GeO8SiW2 (Pm, No. 6) was studied in DFT-r2SCAN (remark: doubtful: it includes the strain energy of another functional's geometry), where its formation energy equals -2.15 eV/atom.
Within DFT-PBEsol, quartz (silica) (P3_221, No. 154) is found to have a calculated smallest direct gap of 5.991 eV. Measurements on SiO2 (P42/mnm) find an optical gap of 8.75 eV (single crystal, 290 K, optical absorption threshold).
Mg2N4SiSn (C2, No. 5) (+2.4% (001) biaxial strain) was studied in DFT-r2SCAN, where its calculated band gap equals 2.41 eV.
Within PBE+D3(BJ), BiTe2Y (P3m1, No. 156) (+3.6% [1-100]/[0001] shear strain) (remark: doubtful) is found to have a density of states within about 0.4 eV of the Fermi level of 0.495 states/eV per atom.
SnSi3 (R3m) was studied in SevenNet-0 (machine-learned potential), where its elastic constant C44 equals 21.79 GPa.
Within PET-OMat-S (machine-learned potential), CoOPtSe (R3m, No. 160) (+1.6% (0001) biaxial strain) is found to have an energy relative to the unstrained cell of 3.952 meV/atom and a mean in-plane stress, positive in tension of 2.678 GPa.
Within DFT (LDA), BrClLiNa (R3m, No. 160) is found to have a calculated smallest direct gap of 4.526 eV.
Within LAK, AgF6K2Mn (Fm-3m, No. 225) is found to have a density of states within about 0.2 eV of the Fermi level of 0.198 states/eV per atom, a spin polarisation near the Fermi level of 100 % and a largest spin moment on one atom of 3.917 μB.
Se4SnZr (Cmmm, No. 65) (3 GPa) was studied in DFT-r2SCAN, where its calculated band gap equals 0.00 eV.
Within HSE06@PBE, CdSSe2Zn2 (P3m1, No. 156) (1 GPa) is found to have a calculated band gap of 2.28 eV.
GaKSe2 (I-42d, No. 122) (+1.6% (001) biaxial strain) was studied in DFT-PBEsol, where its energy relative to the unstrained cell equals 2.362 meV/atom and its mean in-plane stress, positive in tension equals 0.878 GPa.
Within PET-OMat-S (machine-learned potential), Cd3SSeTe (Imm2, No. 44) is found to have a volume of 30.6 Å³/atom.